trigonal ZrSiC2 (space group P3m1, trigonal)
functional: PBE
remark: without LO-TO splitting
maximum zone-center phonon frequency (no LO-TO splitting): 828 cm^-1

tetragonal SnSi2Ge3 (space group I-4m2, tetragonal)
functional: r2SCAN
remark: without LO-TO splitting
maximum zone-center phonon frequency (no LO-TO splitting): 392 cm^-1

hexagonal potassium iodide (KI) (space group P63/mmc, hexagonal), at 1 gigapascals
functional: PBE+D3(BJ)
remark: without LO-TO splitting
maximum zone-center phonon frequency (no LO-TO splitting): 157 cm^-1
lab value: KI (Fm-3m): highest zone-centre phonon 101 cm⁻¹ (film, far-infrared transmission)

half-Heusler TiCoAs (space group F-43m), at 2.5 GPa
functional: PBE
remark: without LO-TO splitting
maximum zone-center phonon frequency (no LO-TO splitting): 286 cm^-1

trigonal InAuSb2 (space group P3m1, trigonal)
functional: PBEsol
remark: without LO-TO splitting
maximum zone-center phonon frequency (no LO-TO splitting): 172 cm^-1

monoclinic Ag6GeMoS8 (space group Pm, monoclinic)
functional: PET-OMat-S (machine-learned potential)
remark: without LO-TO splitting
maximum zone-center phonon frequency (no LO-TO splitting): 437 cm^-1

trigonal lanthanum yttrium sulfide (LaYS3) (space group P3m1, trigonal)
functional: PET-OMat-S (machine-learned potential)
remark: without LO-TO splitting
maximum zone-center phonon frequency (no LO-TO splitting): 279 cm^-1

Ba2ZrGeO6 (space group I4/mmm), on the lattice of Ba2ZrPbO6
functional: PBEsol
remark: without LO-TO splitting
maximum zone-center phonon frequency (no LO-TO splitting): 587 cm^-1

famatinite Ga0.75Al0.25As, +1.5% biaxial strain parallel to (100)
functional: rev-vdW-DF2
remark: without LO-TO splitting
maximum zone-center phonon frequency (no LO-TO splitting): 342 cm^-1

trigonal TaSi3C4 (space group P3m1, trigonal)
functional: PET-MAD-S 1.6 (machine-learned potential)
remark: without LO-TO splitting
maximum zone-center phonon frequency (no LO-TO splitting): 857 cm^-1

monoclinic Ga4Al4N7Sb (space group Pm, monoclinic)
functional: PET-MAD-S 1.6 (machine-learned potential)
remark: without LO-TO splitting
maximum zone-center phonon frequency (no LO-TO splitting): 780 cm^-1

orthorhombic TiW (space group Cmmm, orthorhombic), shear strain of +2.4% between the [010] and [100] directions
functional: PET-MAD-S 1.6 (machine-learned potential)
remark: without LO-TO splitting
maximum zone-center phonon frequency (no LO-TO splitting): 226 cm^-1

trigonal TaNbWC3 (space group P3m1, trigonal)
functional: PET-OMat-S (machine-learned potential)
remark: without LO-TO splitting
maximum zone-center phonon frequency (no LO-TO splitting): 634 cm^-1

zinc-blende SiGe (space group F-43m), +2% uniaxial strain along [111], other dimensions held
functional: PBEsol
remark: without LO-TO splitting
maximum zone-center phonon frequency (no LO-TO splitting): 404 cm^-1
lab value: Si0.5Ge0.5 (diamond-type random alloy, Fd-3m): highest zone-centre phonon 490 cm⁻¹ (film, 300 K, Raman scattering)

orthorhombic YSc2In2N5 (space group Imm2, orthorhombic)
functional: LDA
remark: without LO-TO splitting
maximum zone-center phonon frequency (no LO-TO splitting): 607 cm^-1

Ta2Cl (space group C2/m)
functional: PBEsol
remark: without LO-TO splitting
maximum zone-center phonon frequency (no LO-TO splitting): 256 cm^-1